{"formula": "EuSnN2", "sg": "P3m1", "case": "-0.8% equibiaxial strain in (0001)", "xc": "DFT-PBE", "remark": "doubtful", "spin polarization near the Fermi level [%]": 89.48}
{"formula": "AuSbS2", "sg": "P4mm", "case": "+1.2% uniaxial strain along [110]", "xc": "PBE+D3(BJ)", "cell parameter a [Å]": 4.906, "c-axis length [Å]": 3.591, "mass density [g cm⁻³]": 7.355, "average nearest-neighbour interatomic distance [Å]": 2.520, "shortest Sb nearest-neighbour distance [Å]": 2.698, "maximum first-shell Sb–neighbour separation r_max [Å]": 2.698}
{"formula": "GaBNAs", "sg": "P-6m2", "xc": "DFT (LDA)", "theoretical bandgap [eV]": 0.6}
{"formula": "HfZrRuN3", "sg": "P2_1/m", "xc": "PET-OMat-S (machine-learned potential)", "E_f [eV/atom]": -1.1}
{"formula": "In2TeSe", "sg": "R3m", "xc": "PBE+D3(BJ)", "remark": "doubtful: the gap is so narrow that the bands may be crossed or inverted", "theoretical direct band gap [eV]": 0.045}
{"formula": "hexagonal molybdenum ditelluride", "case": "+1.5% equibiaxial strain in (0001)", "xc": "HSE06@PBE", "theoretical direct band gap [eV]": 1.358, "lab value": "unstrained MoTe2 (P63/mmc): smallest direct gap 1.06 eV (spectroscopic ellipsometry)"}
{"formula": "In5GaSe6", "case": "two-dimensional crystal", "xc": "BLYP", "remark": "doubtful", "electron affinity χ [eV]": 3.9}
{"formula": "CrTaN2", "sg": "R-3m", "xc": "PET-OMat-S (machine-learned potential)", "remark": "without LO-TO splitting", "highest Γ-point phonon frequency [cm⁻¹]": 530}
{"formula": "GeTiO3", "sg": "R-3", "xc": "DFT (LDA)", "theoretical direct band gap [eV]": 1.448}
{"formula": "GeZr2O6", "sg": "C2", "xc": "MACE-MPA-0 (machine-learned potential)", "bulk modulus B [GPa]": 18}
{"formula": "Ca2HfRuO6", "sg": "I4/m", "case": "in the Sr2HfRuO6 lattice", "xc": "DFT-PBEsol", "average nearest-neighbour interatomic distance [Å]": 2.102, "Ca-site bond length averaged over the 12 nearest neighbours [Å]": 2.834}
{"formula": "BaFe2HfO6", "sg": "P4/mmm", "xc": "SCAN", "remark": "doubtful", "maximum local spin moment [μ_B]": 3.491}